1. BaCaSb in Pnma, #62: r2SCAN+rVV10 net magnetization 0.33 μB per atom
2. VSb2 in I4/mcm, #140: DFT-r2SCAN mean atomic volume 21.4 Å³/atom [experiment: volume = 20.18 Å³/atom (293 K, diffraction)]
3. RbAg3Te2 in C2/m: DFT-r2SCAN net magnetization 0.00 μB per atom
4. HfTiTe in C2/m: r2SCAN+rVV10 theoretical density 8.79 g cm⁻³, energy above the convex hull of competing phases 47 meV/atom, cohesive energy Ec 5.25 eV atom⁻¹, density of states at the Fermi level 0.47 per eV per atom
5. Mg2Ni6BH in P6_3mc, #186: DFT-r2SCAN E_f -0.20 eV atom⁻¹
6. ordered CoI0.5BrCl0.5 in P222_1, #17: r2SCAN+U+rVV10 E_f -0.62 eV atom⁻¹
7. Ag2Se in P6_3/m, #176: DFT-HSE06 calculated band gap 2.51 eV [experiment: Ag2Se (orthorhombic, P212121): band gap = 0.15 eV]
8. K2LiMoCl6 in R3, double counting: following, kelvin: 600: PBEsol+DMFT at 600 K, paramagnetic PM-phase electronic gap within DMFT 0.6 eV, largest long-lived local moment along one axis in paramagnetic DMFT 2.8 Bohr magnetons, max. local √⟨m_z²⟩ (DMFT) 3.01 Bohr magnetons
9. ilmenite NaSbO3: DFT-PBE mean atomic volume 13.7 Å³/atom [experiment: volume = 12.92 Å³/atom (diffraction)]
10. Hf2Cr3Fe in R-3m, #166, no spin: DFT-PBE E_f -0.13 eV atom⁻¹
11. Cs2NaAuI4Cl2 in P2_1/c, #14, no spin: DFT-PBE E_f -1.07 eV atom⁻¹
12. Li2MgFeH6 in P-3m1, #164: DFT-r2SCAN net magnetization 0.00 μB per atom
13. Hf5Rh4Au2Sn6 in Cm, #8: DFT-r2SCAN density of states at the Fermi level 0.67 per eV per atom
14. K3FeF6 in I4/m, #87: r2SCAN+U theoretical density 2.90 g cm⁻³, energy above the convex hull of competing phases 8 meV/atom
15. CsNbF6 in P6_3/mmc, #194: DFT-HSE06 calculated band gap 7.88 eV
16. Cu2FeI4 in I-42m, #121: r2SCAN+U mean atomic volume 31.9 Å³/atom